Calculated properties

Within HSE, ZnRu$_2$V (P4/mmm) (-1% strain applied along the [110] axis) (remark: without LO-TO splitting) is found to have a highest zone-center phonon frequency of 301 cm-1.
cubic boron nitride was studied in AM05 (remark: without LO-TO splitting), where its highest zone-center phonon frequency equals 1053 cm-1. Experimentally, BN (F-43m) has a highest zone-centre phonon of 1056 cm⁻¹ (zinc blende (cubic), Raman scattering).
Within PET-OMAD-S (machine-learned potential), In$_3$N$_2$As (P3m1) (remark: without LO-TO splitting) is found to have a highest zone-center phonon frequency of 524 cm-1.
Within GGA-PBEsol, GaIr$_3$YGd (R3m) (P = 12 GPa) (remark: without LO-TO splitting) is found to have a highest zone-center phonon frequency of 317 cm-1.
Within GGA-PBEsol, Ag2PbBr4 (C2/m) (remark: without LO-TO splitting) is found to have a highest zone-center phonon frequency of 158 cm-1.
Zn$_2$Cu$_2$Ca$_3$P$_4$ (P$\bar{3}$m1) (-4.5% strain along the [0001] axis, no transverse cell relaxation) was studied in r²SCAN (remark: without LO-TO splitting), where its highest zone-center phonon frequency equals 340 cm-1.
Within PET-MAD-S 1.6 (machine-learned potential), Ag2HgSnS3Se (Cm) (-2% uniaxial strain along [010]) (remark: without LO-TO splitting) is found to have a highest zone-center phonon frequency of 325 cm-1.
seleninyl difluoride (P1) (P = 3 GPa) was studied in r²SCAN+D3(BJ) (remark: without LO-TO splitting), where its highest zone-center phonon frequency equals 1004 cm-1.
Cu$_3$AsSe$_4$ (I$\bar{4}$2m) (+0.8% strain applied along the [001] axis) was studied in PET-OMAD-S (machine-learned potential) (remark: without LO-TO splitting), where its highest zone-center phonon frequency equals 224 cm-1.
Within r²SCAN, HgZnPd$_4$Ca$_4$ (C2/m) (remark: without LO-TO splitting) is found to have a highest zone-center phonon frequency of 216 cm-1.
Within r²SCAN, CsAgPtF6 (P312) (remark: without LO-TO splitting) is found to have a highest zone-center phonon frequency of 578 cm-1.
SnNiZr$_4$ (I422) was studied in MACE-MPA-0 (machine-learned potential) (remark: without LO-TO splitting), where its highest zone-center phonon frequency equals 197 cm-1.
Within PET-OMAD-S (machine-learned potential), SnGeSi$_6$ (P$\bar{4}$2m) ((001) biaxial strain, ε = +2.4%) (remark: without LO-TO splitting) is found to have a highest zone-center phonon frequency of 452 cm-1.
Rb2YSbTe4 (P2/m) (on the lattice of K2YSbTe4) was studied in r²SCAN (remark: without LO-TO splitting), where its highest zone-center phonon frequency equals 175 cm-1.
Within r²SCAN, NbCsTeO$_6$ (P312) (remark: without LO-TO splitting) is found to have a highest zone-center phonon frequency of 722 cm-1.
Within GGA-PBEsol, ilmenite sodium metaniobate ((0001) biaxial strain, ε = +2%) (remark: without LO-TO splitting) is found to have a highest zone-center phonon frequency of 760 cm-1.